LDA run on tantalum diselenide, Cl atom occupying a Se lattice site in a sheet, Cl doping level: 7.14% (remark: doubtful) finished: E_vac − EF = 5.6 eV
PBEsol run on YSc2InN4(100) [No. 119], slab thickness = 9.2 Å finished: CBM depth below vacuum = 2.8 eV
PBE+D3(BJ) run on ordered Cd0.5Zn0.5Cl2 [No. 12] finished: cell parameter a = 15.78 Å, b = 3.692 Å, c-axis lattice parameter = 11.93 Å, ρ = 3.826 g cm⁻³, ⟨dNN⟩ = 2.513 Å, lattice parameter β (conventional cell) = 127.0 deg
MACE-MPA-0 (machine-learned potential) run on TiSnS4 [No. 74] finished: cell volume per atom = 22 Å3/atom
HSE06 run on alpha-Sr2VO4 [I4/mmm], (001) surface, 6.3 Å film (remark: doubtful: this k-mesh is coarse for a metal) finished: E_vac − EF = 2.2 eV
RPBE run on LiH [Fm-3m], (001) surface, 4.0 Å film finished: valence band maximum below the vacuum level = 4.1 eV
r2SCAN+rVV10 run on WSnSe4 [No. 187] finished: D(E) averaged from about 0.4 eV below to about 0.4 eV above EF = 0.187 states/eV per atom
PBEsol run on SnSi2Ge3 [No. 156], Sb atom occupying a Sn lattice site, 1-in-4 replacement finished: D(E) averaged from about 0.4 eV below to about 0.4 eV above EF = 0.164 states/eV per atom
LDA (VWN) run on zinc-blende GaP [F-43m], (110) surface, 11.5 Å film finished: calculated Eg (direct) = 1.620 eV; vs expt.: bulk GaP (F-43m): smallest direct gap 2.78 eV (298 K, at zone centre)
PBEsol run on Cd3HgS4 [Cm] finished: effective mass of electrons = 0.08 mₑ
r2SCAN+rVV10 run on germanium telluride, (11-20) surface slab, ~8 Å thick, outermost Ge replaced by Sn finished: valence band maximum below the vacuum level = 4.2 eV
PBE+D3(BJ) run on demicheleite-(Br) (bismuth sulfobromide), Se atom occupying a S lattice site, 1-in-8 replacement finished: cell parameter a = 8.176 Å, b = 4.060 Å, c-axis lattice parameter = 9.806 Å, mean distance between the dopant and its 3 nearest neighbours = 2.803 Å, volume change per atom = 1.192 %
PBEsol run on barium aluminum tantalate [No. 123], neutral vacancy on the Ta sublattice, 40-site supercell finished: total magnetic moment per cell = 5 Bohr magnetons, maximum local spin moment = 0.467 Bohr magnetons
PET-MAD-S 1.6 (machine-learned potential) run on NbMo2 [No. 69] finished: GH = 76.98 GPa, E_Hill = 199.1 GPa, ν (Hill average) = 0.293, polycrystalline P-wave velocity = 5.238 km s⁻¹, transverse wave speed cT in a polycrystalline solid = 2.834 km s⁻¹, Debye temperature from elastic constants = 370.2 K
PBE0@PBE run on barium carbonate [No. 12], B atom occupying a C lattice site, B doping level: 16.7% (remark: doubtful) finished: total magnetic moment per cell = 0.985 Bohr magnetons, maximum local spin moment = 0.174 Bohr magnetons
PBEsol run on orthorhombic germanium selenide (remark: doubtful: it includes the strain energy of another functional's geometry) finished: formation energy = -0.2 eV per atom; vs expt.: formation enthalpy -50.3 kJ/mol (298.15 K)
HSE06@PBE run on CdZnTe2 [I-42d], (110) surface, 4.5 Å film finished: calculated Eg (direct) = 2.900 eV
HSE06 run on BiSbTe3 [R3m], sheet, 1 layer finished: calculated Eg (direct) = 1.385 eV
RPBE+D3 run on SnGe3 [R3m], (11-20) surface, 8.3 Å film, hydrogen-capped finished: calculated Eg (direct) = 0.995 eV
r2SCAN run on BiSbSeTe2 [No. 10] finished: effective mass of electrons = 0.10 mₑ
PBEsol run on marcasite LiO2 [Pnnm], (001) surface, 3.9 Å film finished: D(E) averaged from about 0.2 eV below to about 0.2 eV above EF = 0.579 states/eV per atom
HSE06@PBE run on ordered Cd0.2Zn0.8S [No. 8] finished: calculated width of the largest electronic gap close to EF = 2.511 eV, calculated occupied-unoccupied gap = 2.511 eV; vs expt.: Cd0.2Zn0.8S (alloy, F-43m): band gap 3.25 eV (film, 190 nm, optical absorption)
PET-OMat-S+D3(BJ) (machine-learned potential) run on ordered Cd0.75Hg0.25S0.75Se0.25 [No. 156] finished: bulk elastic modulus = 55 GPa
HSE06@PBE run on NbWReS6, neutral vacancy on the S sublattice (next to 2 Nb and 1 W) in a sheet, 27-site supercell finished: valence band maximum below the vacuum level = 5.8 eV